{"compound": "tetragonal LaCo₄AlO₃N", "space_group": "P4mm, No. 99", "method": "r2SCAN", "volume [Å³/atom]": 11.4}
{"compound": "cubic BiSb₃O₆", "space_group": "P4₃32, No. 212", "method": "r²SCAN+rVV10", "volume [Å³/atom]": 17.1}
{"compound": "triclinic UO₂(ClO₄)₂", "space_group": "P1̄, No. 2", "method": "r²SCAN+rVV10", "volume [Å³/atom]": 14.0}
{"compound": "monoclinic sodium tetratitanate", "space_group": "P2₁/m, No. 11", "method": "r2SCAN", "volume [Å³/atom]": 12.6}
{"compound": "VO2F", "space_group": "Cmcm", "method": "r²SCAN+rVV10", "volume [Å³/atom]": 11.6}
{"compound": "scheelite-type strontium chromate", "method": "r2SCAN", "volume [Å³/atom]": 13.8, "experiment": "SrCrO4 (P21/c): volume = 14.26 Å³/atom (diffraction)"}
{"compound": "triclinic SnSb₃₂O₄₇", "space_group": "P1, No. 1", "method": "r²SCANh", "volume [Å³/atom]": 18.0}
{"compound": "orthorhombic Ti₈Ru₁₆Si₈H", "space_group": "Imm2, No. 44", "system": "spin-paired calculation", "method": "r2SCAN", "volume [Å³/atom]": 12.9}
{"compound": "cubic Mg₆B₁₄O₂₆(SO₄)", "space_group": "F23, No. 196", "method": "r2SCAN", "volume [Å³/atom]": 8.9}
{"compound": "tetragonal Ca₁₀Bi₄O₃", "space_group": "I4/mmm, No. 139", "method": "r²SCAN+rVV10", "volume [Å³/atom]": 24.1}
{"compound": "triclinic Li₄GaAl₃O₈", "space_group": "P1, No. 1", "method": "r2SCAN", "volume [Å³/atom]": 10.2}
{"compound": "Ti4ZnAl11", "space_group": "P4mm", "method": "r2SCAN", "volume [Å³/atom]": 15.5}